First-principles data

Crystal & Symmetry & System & Functional & Volume [Å^3/atom] & experimental value \\
\hline
orthorhombic strontium zirconate & Pnma, no. 62 & biaxial ε_∥ = +0.75%, (001) plane & SevenNet-l3i5+D3(BJ) (machine-learned potential) & 14 & unstrained SrZrO3 (Pnma): volume = 13.79 Å³/atom (diffraction) \\
CuPt-type In0.5Al0.5P & - & - & PBEsol & 23 & - \\
HfSnS3Se & P3m1 & - & r²SCAN+D3(BJ) & 23 & - \\
EuMnIn4 & Pmma, no. 51 & - & PBE+U & 25 & - \\
Ge2InScTe5 & P-3m1, no. 164 & - & rev-vdW-DF2 & 29 & - \\
Ge2Si3 & C2/m & - & PET-OMAD-S (machine-learned potential) & 21 & - \\
Ga5AlN6 & P3m1, no. 156 & - & LDA & 11 & - \\
LiNbO3-type zinc metagermanate & - & biaxial ε_∥ = -2%, (0001) plane & PBEsol & 9 & - \\
rocksalt ytterbium monoxide & - & - & SevenNet-0 (machine-learned potential) & 13 & volume = 14.35 Å³/atom (diffraction) \\
BaTi3O6 & P4/mmm, no. 123 & - & MACE-MPA-0 (machine-learned potential) & 12 & - \\
CaPbHfTiO6 & I-4 & - & PBE & 13 & - \\
wurtzite indium arsenide & P63mc, no. 186 & - & GFN1-xTB (tight binding) & 28 & InAs (F-43m): volume = 27.79 Å³/atom (diffraction) \\
ordered SnS0.5Se0.5 & Pmm2, no. 25 & - & r2SCAN & 27 & - \\
cubic cesium lead bromide & - & under uniaxial strain of -2.4% in the [110] direction & PBE & 43 & unstrained CsPbBr3 (Pm-3m): volume = 40.45 Å³/atom (diffraction) \\
Zr2Ti2CN3 & R3m, no. 160 & - & PBEsol & 11 & - \\
Mn3Co6Ga2Ge & P-3m1, no. 164 & under uniaxial strain of -1.5% in the [11-20] direction & MACE-MPA-0 (machine-learned potential) & 12 & - \\
GaInNAs & P3m1 & - & PET-MAD-S 1.6 (machine-learned potential) & 19 & - \\
ordered Sn0.5GeSi1.5N4 & C2/m, no. 12 & under uniaxial strain of +2.4% in the [100] direction & PBEsol & 10 & - \\
SrAl2PbO6 & P4/mmm, no. 123 & - & r2SCAN & 11 & - \\
LuNi2B2C (lutetium nickel borocarbide) & I4/mmm, no. 139 & - & PET-OMAD-S (machine-learned potential) & 10 & - \\
CsCu2Br3 & Cmcm, no. 63 & biaxial ε_∥ = -3.6%, (001) plane & revPBE & 34 & unstrained CsCu2Br3 (Cmcm): volume = 29.52 Å³/atom (diffraction) \\
YLuAl6O12 & P1, no. 1 & - & r2SCAN & 11 & - \\
Li6ZnO4 & P42/nmc, no. 137 & biaxial ε_∥ = +0.5%, (001) plane & PET-OMAD-S (machine-learned potential) & 9 & - \\
WS3 (tungsten trisulfide) & I4/mcm, no. 140 & pressure: 3 GPa & LDA & 20 & - \\